First-principles data

Sr_Rb in cubic InLiRb2F6 (Fm-3m) (1/8 substitution) was studied in DD-r²SCANH (remark: doubtful: the moment doesn't fit the electron count, so bands are partly filled on this k-mesh), where its calculated largest Eg near the Fermi energy equals 9.082 eV, its calculated energy gap between occupied and unoccupied states equals 0.000 eV, its total spin moment ms of the cell equals 0.750 μ_B and its maximum atom-resolved spin moment equals 0.035 μ_B.

Within AK13, neutral V_Se (site 1 of 3) in monoclinic ordered CdS0.4Se0.6 (Cm) (30-atom simulation cell) is found to have a calculated largest Eg near the Fermi energy of 2.044 eV and a calculated energy gap between occupied and unoccupied states of 2.044 eV.

Within BEEF-vdW, Pb substituting for Ga in rhombohedral LaGaO3 (R-3c) (1 in 8) (remark: doubtful) is found to have a calculated largest Eg near the Fermi energy of 1.846 eV. In the lab, undoped LaGaO3 (orthorhombic perovskite, Pnma) shows a band gap of 4.4 eV.

Within DFT-r2SCAN, neutral Cs_i in double perovskite cesium sodium iron chloride (Fm-3m) (30-atom simulation cell) is found to have a calculated largest Eg near the Fermi energy of 1.401 eV and a calculated energy gap between occupied and unoccupied states of 0.000 eV. In the lab, Cs2NaFeCl6 (Fm-3m) shows an optical gap of 2.48 eV (at 90 K, by optical absorption, on a single crystal).

Neutral V_H (site 1 of 2) in monoclinic CaP2O4H4 (C2/c) (66-atom simulation cell) was studied in r²SCANh (remark: doubtful), where its calculated largest Eg near the Fermi energy equals 2.998 eV.

Within DFT-HSE06, Lu substituting for Sc in wolframite-type ScTaO4 (P2/c) (1 in 4) is found to have a calculated largest Eg near the Fermi energy of 5.856 eV and a calculated energy gap between occupied and unoccupied states of 5.856 eV.

Within DSH+SOC, neutral Te_i in monoclinic Zn2HgTe3 (Pm) (24-atom simulation cell) is found to have a calculated largest Eg near the Fermi energy of 1.247 eV and a calculated energy gap between occupied and unoccupied states of 1.247 eV.

Ru substituting for In (site 3 of 4) in In4AlP4As (Imm2) (1 in 20) was studied in DD-r²SCANH (remark: doubtful), where its calculated largest Eg near the Fermi energy equals 0.720 eV.

Nb_Zn (site 4 of 5) in 15R-zinc sulfide (doped with 6.67% niobium) was studied in GW (G0W0 from r²SCAN), where its calculated largest Eg near the Fermi energy equals 1.625 eV. In the lab, undoped ZnS (zinc blende, F-43m) shows a band gap of 3.7 eV.

Within DFT-r2SCAN, Ga_Mn in cubic ZnMnIn2F6 (Fm-3m) (1/4 substitution) (remark: doubtful: the moment doesn't fit the electron count, so bands are partly filled on this k-mesh) is found to have a calculated largest Eg near the Fermi energy of 2.472 eV and a calculated energy gap between occupied and unoccupied states of 0.000 eV.

Within DFT-PBEsol, W_Ti (site 1 of 2) in hexagonal barium titanate (P63/mmc) (1/6 substitution) is found to have a calculated largest Eg near the Fermi energy of 1.802 eV and a calculated energy gap between occupied and unoccupied states of 0.000 eV. When undoped BaTiO3 (tetragonal, P4mm) is measured, the band gap is 3.3 eV.

Within DFT-r2SCAN, Se substituting for Si (site 3 of 3) in orthorhombic BaSi2 (Pnma) (1 in 16) is found to have a calculated largest Eg near the Fermi energy of 0.678 eV and a calculated energy gap between occupied and unoccupied states of 0.678 eV. Measurements on undoped BaSi2 (Pnma) find a band gap of 1.3 eV.

Ge substituting for Si in SrSiO3 (Pna21) (1 in 8) was studied in r²SCAN+rVV10, where its calculated largest Eg near the Fermi energy equals 4.734 eV and its calculated energy gap between occupied and unoccupied states equals 4.734 eV.

Within DFT-HSE06, neutral V_K in orthorhombic CuBaK2N6O12 (Fmmm) (44-atom simulation cell) (remark: doubtful) is found to have a calculated largest Eg near the Fermi energy of 1.694 eV.

Within DFT-PBEsol, W_Ga in chalcopyrite silver gallium sulfide (I-42d) (1/10 substitution) is found to have a calculated largest Eg near the Fermi energy of 0.900 eV and a calculated energy gap between occupied and unoccupied states of 0.000 eV. When undoped AgGaS2 (chalcopyrite, I-42d) is measured, the band gap is 2.64 eV (298 K, direct).

A rubidium-for-potassium substitution in HgKC2N2I (Cmcm, no. 63) (1/6 substitution) was studied in DFT-HSE06, where its calculated largest Eg near the Fermi energy equals 3.631 eV and its calculated energy gap between occupied and unoccupied states equals 3.631 eV.

monoclinic Al5GaAs3Sb3 (Pm) was studied in HISS, where its calculated largest Eg near the Fermi energy equals 1.683 eV and its calculated energy gap between occupied and unoccupied states equals 1.683 eV.

Ag_Si (site 1 of 2) in alpha-silicon nitride (P31c) (1/24 substitution) was studied in HISS, where its calculated largest Eg near the Fermi energy equals 3.986 eV, its calculated energy gap between occupied and unoccupied states equals 1.832 eV, its total spin moment ms of the cell equals 1 μ_B and its maximum atom-resolved spin moment equals 0.381 μ_B. Experimentally, undoped Si3N4 (P31c) has an optical gap of 5.6 eV (powder, diffuse reflectance edge).

Within Hartree-Fock, PbBi3Fe3TiO12 (P1) (remark: not the ground state) is found to have a calculated largest Eg near the Fermi energy of 8.839 eV and a calculated energy gap between occupied and unoccupied states of 8.839 eV.

Within M08-SO, Sb substituting for Si in wadsleyite (Mg2SiO4) (Imma) (1 in 4) (remark: doubtful) is found to have a calculated largest Eg near the Fermi energy of 4.213 eV. In experiments on undoped Mg2SiO4 (forsterite, Pnma), the band gap is 7.8 eV.

Within DFT-r2SCAN, neutral V_O in anti-K2NiF4-type K4OBr2 (35-atom simulation cell) is found to have a calculated largest Eg near the Fermi energy of 1.160 eV and a calculated energy gap between occupied and unoccupied states of 0.308 eV.

Within DFT-r2SCAN, S_Br in tetragonal LiBrF4 (I-4) (doped with 25% sulfur) is found to have a calculated largest Eg near the Fermi energy of 2.376 eV and a calculated energy gap between occupied and unoccupied states of 2.376 eV.

Within TPSS, a neutral H interstitial in ScAl4N5 (Cm) (50-atom cell) is found to have a calculated largest Eg near the Fermi energy of 2.877 eV and a calculated energy gap between occupied and unoccupied states of 0.000 eV. Measurements on Al0.8Sc0.2N (alloy, P63mc) find a band gap of 5.0 eV (film, absorption edge from spectroscopic ellipsometry).

Within GW (G0W0 from r²SCAN), monoclinic Cu2MgSiS3Se (Cm) is found to have a calculated largest Eg near the Fermi energy of 2.302 eV and a calculated energy gap between occupied and unoccupied states of 2.302 eV.